Crystal; Symmetry; Case; Functional; Mean atomic volume [Å³ per atom]; observed
lithium fluoride (Li2F); P-3m1; -; PET-OMat-S (machine-learned potential); 12.1; -
Li2CuCl3; P-3m1; at 3 GPa; PET-OMAD-S+D3(BJ) (machine-learned potential); 14.4; -
titanium bismuth sulfide (TiBi2S6); Fdd2; -1.5% biaxial strain in the (001) plane; GGA-PBE; 34.9; -
silica (SiO2); Ama2; -; PBEsol+D3(BJ); 14.6; SiO2 (P3221): volume = 12.54 Å³/atom (diffraction)
BaHfNi4Al6; P6/mmm; +2.4% biaxial strain in the (0001) plane; GGA-PBEsol; 16.4; -
Pt; Fm-3m; -; AM05; 14.9; volume = 15.08 Å³/atom (diffraction)
Mo3B; Cmcm; -; PET-OMat-S (machine-learned potential); 13.2; -
Sn2GeTe3; P-3m1; -2% biaxial strain in the (11-20) plane; PET-MAD-S 1.6 (machine-learned potential); 29.7; -